Computed values

According to r2SCAN+rVV10, L12 WCo3 has a K_0 of 303 GPa.
Experimentally, ZrH2 (body-centred tetragonal, I4/mmm) has a bulk modulus of 119 GPa (powder, synchrotron X-ray diffraction in diamond anvil cell). According to MACE-MPA-0 (machine-learned potential), δ-zirconium dihydride (space group Fm-3m) (remark: doubtful: the cell is unstable against strain in DFT) has a K_0 of 157 GPa.
According to PET-OMat-S (machine-learned potential), monoclinic ScInGaN3 (space group C2/c) has a K_0 of 175 GPa.
At the MACE-MPA-0 (machine-learned potential) level, tetragonal TiMn4Al8 (space group I4/mmm) shows a K_0 of 99 GPa.